Compound, Space group, System, measured, Theory, Remark, Result
famatinite Cu3SbS4, I-42m, -1% biaxial strain in the (001) plane, -, r²SCAN, -, out-of-plane strain normal to (001) 1.238 %
LuGa2AlO6, R3, -, -, HSE06@PBE, -, computed band gap 5.51 eV
hexagonal Co4GeP, P-6m2, -, -, SevenNet-0 (machine-learned potential), -, average volume per atom 11.1 Å³/atom
monoclinic Ti8CN3, P2/m, +4.5% axial strain along [010] at fixed cross-section, -, GFN1-xTB (tight binding), doubtful: it relaxed to a cell whose proportions differ from the given one's by over 8%, E(ε) − E(0) 21.74 meV atom⁻¹; σ_uniaxial (tensile > 0) 11.30 GPa
trigonal Au2Cu, P-3m1, +1.5% isotropic strain within the (0001) plane, -, GGA-PBE, doubtful, mean biaxial stress (tension positive) 2.484 GPa
orthorhombic GeHf2O6, C222, +1% isotropic strain within the (100) plane, -, HSE, -, computed Eg^dir 5.956 eV
PbCaTi2O6, P4/mmm, -, -, mBJ, doubtful, me* 0.82 m_0
tetragonal In2NSb, P4/mmm, -, -, GGA-PBE, -, average volume per atom 22.7 Å³/atom
orthorhombic ZrSi2O6, C222, -, -, SCAN, -, computed band gap 5.45 eV
tetragonal GaAlBi2, P-4m2, -, -, GGA-PBEsol, -, B0 43 GPa
monoclinic ZrTaWSi6, P2, [010] axis strained uniaxially by -0.75%, -, GGA-PBE, -, computed band gap 0.00 eV
CoAg, P63/mmc, spins alternating (0001) planes, -, GGA-PBE, -, lattice parameter along the a axis 2.722 Å; c-axis length 9.116 Å; ρ_calc 9.471 g/cc; average nearest-neighbor distance 2.722 Å
BaPbSn2O6, Amm2, -, -, GGA-PBE, -, distance from Pb to its farthest first-shell neighbor 2.432 Å
cubic barium stannate, -, -, "bulk modulus = 176 GPa (cubic perovskite, powder, 300 K, high-pressure synchrotron x-ray diffraction)", GGA-PBE, -, B0 132 GPa
rock-salt rubidium chloride, -, -, formation enthalpy = -105.94 kcal/mol, r²SCAN, -, E_form -2.21 eV per atom
monoclinic Zr4V4W3Re, C2/m, [100] axis strained uniaxially by -2%, -, GGA-PBE, -, lattice parameter along the a axis 9.000 Å; unit cell dimension b 5.346 Å; c-axis length 9.158 Å; ρ_calc 10.39 g/cc; average nearest-neighbor distance 2.763 Å; minimum first-shell distance around Re 2.636 Å
orthorhombic HfTiSi2, Cmmm, -, -, WC, -, N(E) within ~0.2 eV of EF 0.524 states/eV per atom
PbPSe3, -, 2D slab, -, PET-OMAD-S (machine-learned potential), -, mean 2D Young's modulus 15.82 N/m
ZrTiP2Br2, -, 2D slab, -, GGA-PBE, -, "average nearest-neighbor distance 2.520 Å; vertical distance between the top and bottom atoms 3.429 Å; lattice parameter along the a axis 3.600 Å; unit cell dimension b 6.334 Å; ⟨dNN⟩ (P site, 3-fold coordination) 2.519 Å"
tetragonal HfZr3S8, I-42m, -, -, r²SCAN, -, computed band gap 1.21 eV
orthorhombic Fe7Pt8Ni, Cmmm, P = 4 GPa, -, GGA-PBEsol, -, distance from Pt to its farthest first-shell neighbor 2.680 Å; ΔV/V0 -1.640 %
PbCaHf2O6, P4/mmm, at 1.5 GPa, -, GGA-PBEsol, -, me* 0.62 m_0
ZB gallium arsenide, -, -, "band gap = 1.42 eV (cubic, direct)", RPBE, doubtful: the gap is so narrow that the bands may be crossed or inverted, computed Eg^dir 0.047 eV
MoSe2 (molybdenum diselenide), -, 2D slab, -, MACE-MPA-0 (machine-learned potential), -, mean 2D Young's modulus 99.13 N/m
rhombohedral CoInO3, R32, P = 4 GPa, -, GGA-PBEsol, -, average volume per atom 10.3 Å³/atom
rhombohedral HgZn4S5, R3m, -, -, PW91, -, average volume per atom 21.6 Å³/atom
bcc iron, -, -, bulk modulus = 172 GPa (bcc), GGA-PBEsol, -, B0 218 GPa
half-Heusler ZrCoAs, -, -, -, HSE03, -, computed Eg^dir 2.561 eV
rhombohedral Ag5Ge2, R-3m, "(10-10) biaxial strain, ε∥ = +1%, ε⊥ = 0", -, RPBE, -, N(E) within ~0.2 eV of EF 0.315 states/eV per atom
PbSnCTe, R3m, -, -, LDA, -, N(E) within ~0.2 eV of EF 0.305 states/eV per atom
NdMn2Si2, I4/mmm, +1% uniaxial strain along [001], -, GGA-PBEsol, -, mean lateral strain ε_lat -0.290 %
cubic CsPbI3 (cesium lead iodide), Pm-3m, fixed CsPbBr3 cell, -, r²SCAN, -, computed Eg^dir 1.077 eV